Computed values

| compound | space group | system | functional | remark | result | measured |
|---|---|---|---|---|---|---|
| Li2MnSiO4 | Fmm2 | +1% biaxial strain in the (100) plane, other dimensions held | PBE | - | maximum local spin moment 4.755 Bohr magnetons | - |
| InGaAlP3 | P3m1 | - | HSE06 | - | calculated bandgap energy 1.86 eV | - |
| CoNi6Cu | P4/mmm | -1.6% uniaxial strain along [001] | PBEsol | - | density of states N(E) averaged over approximately E_F ± 0.2 eV 1.174 states/eV per atom; spin polarisation of the electronic states near the Fermi level -71.73 %; maximum local spin moment 1.824 Bohr magnetons; strain energy 1.749 meV per atom | - |
| orthorhombic FeCuSeTe | Pmm2, orthorhombic | biaxially strained by +1.6% in the (001) plane | rev-vdW-DF2 | - | longest center-to-vertex distance in the Se coordination polyhedron 2.431 Å; lattice strain Δd/d_0 of the (001) planes -1.436 % | - |
| hexagonal SnLiSr | P63/mmc, hexagonal | biaxially strained by +1.5% in the (0001) plane | LDA | - | strain energy 3.316 meV per atom; average in-plane stress (tensile positive) 1.373 GPa | - |
| PbCu2O2 | I41/amd | - | MACE-MPA-0 (machine-learned potential) | without LO-TO splitting | highest optical phonon frequency at Γ 574 cm-1 | - |
| trigonal Sn4AuPd6Ag | P-3m1, trigonal | under 6 GPa pressure | PBE | doubtful | density of states N(E) averaged over approximately E_F ± 0.4 eV 0.355 states/eV per atom | - |
| rock-salt SrTe | Fm-3m | +2% uniaxial strain along [111] | PBE | - | unit cell dimension a 6.742 Å; ρ 4.666 g/cm3; average nearest-neighbor distance ⟨d_NN⟩ 3.371 Å; shortest Sr–X distance (X in the first shell) 3.371 Å; longest center-to-vertex distance in the Sr coordination polyhedron 3.371 Å; mean lateral strain ε_lat -0.587 % | unstrained SrTe (Fm-3m): a = 6.659 Å (powder, X-ray diffraction); unstrained SrTe (rock-salt, Fm-3m): density = 4.83 g/cm³ |
| PbSnSb2 | R3m | on the lattice of PbSnBi2 | PBE | - | density of states N(E) averaged over approximately E_F ± 0.2 eV 0.661 states/eV per atom; average band velocity magnitude at E_F 7.280 10⁵ m/s | - |
| tetragonal TaRuSr2O6 | P4/mmm, tetragonal | +1.5% axial strain in the [110] direction | SevenNet-l3i5 (machine-learned potential) | - | strain energy 1.639 meV per atom; longitudinal stress in uniaxial tension (+) or compression (−) 2.690 GPa | - |
| tetragonal Tl2SbBi | P4/mmm, tetragonal | under 6 GPa pressure | r2SCAN+D3(BJ) | doubtful | DOS at the Fermi level 0.440 states/eV per atom; average band velocity magnitude at E_F 7.323 10⁵ m/s | - |
| KInClBr | P4mm | +2% biaxial strain in the (100) plane | PBEsol | - | unit-cell parameter c 7.846 Å; ρ 3.895 g/cm3; average nearest-neighbor distance ⟨d_NN⟩ 3.263 Å; shortest In–X distance (X in the first shell) 3.328 Å; longest center-to-vertex distance in the In coordination polyhedron 4.097 Å; lattice strain Δd/d_0 of the (100) planes -1.085 % | - |
| orthorhombic Fe3Lu2Si5 | Ibam, orthorhombic | - | PBE | - | average volume per atom 14.4 A^3/atom | - |
| B2 AlNi | Pm-3m, cubic | biaxially strained by -0.75% in the (001) plane | PBEsol | - | average volume per atom 11.7 A^3/atom | unstrained AlNi (Pm-3m): volume = 11.96 Å³/atom (diffraction) |
| Bi2O3 | Fd-3m | - | CHGNet 0.3.0+D3(BJ) (machine-learned potential) | - | average volume per atom 17.6 A^3/atom | Bi2O3 (P-421c): volume = 16.88 Å³/atom (diffraction) |
| monoclinic V2CoS2Se2 | Cm, monoclinic | biaxially strained by -0.5% in the (001) plane | LDA | - | average volume per atom 14.4 A^3/atom | - |
| hexagonal BiNa3 | P63/mmc, hexagonal | - | PET-OMat-S (machine-learned potential) | - | average volume per atom 31.9 A^3/atom | - |
| monoclinic Co2PtPdO4 | C2/m, monoclinic | +3% axial strain in the [001] direction | PBE | - | density of states N(E) averaged over approximately E_F ± 0.2 eV 0.214 states/eV per atom; longitudinal stress in uniaxial tension (+) or compression (−) 7.272 GPa | - |
| hexagonal Gd2O3 | P-3m1 | -1% biaxial strain in the (0001) plane | WC+U | - | maximum local spin moment 6.993 Bohr magnetons | - |
| monoclinic HfSSe | Cm, monoclinic | - | rVV10 | - | calculated smallest direct gap 0.843 eV | - |
| rhombohedral GaTl3Li4Se8 | R3m, rhombohedral | - | PET-OMAD-S (machine-learned potential) | - | E_f -0.60 eV/atom | - |
| VWS4 | - | ultrathin sheet | PBE+SOC | - | work function 5.84 eV | - |
| Ca | Im-3m | - | MEAM (force field) | - | average volume per atom 43.0 A^3/atom | Ca (Fm-3m): volume = 43.93 Å³/atom (298 K, diffraction) |
| MnHgSSe | R3m | - | LDA | not the ground state | ρ 6.393 g/cm3; average nearest-neighbor distance ⟨d_NN⟩ 2.395 Å; unit cell dimension a 4.079 Å; unit-cell parameter c 19.82 Å; average Mn-site bond length (4 nearest neighbors) 2.427 Å | - |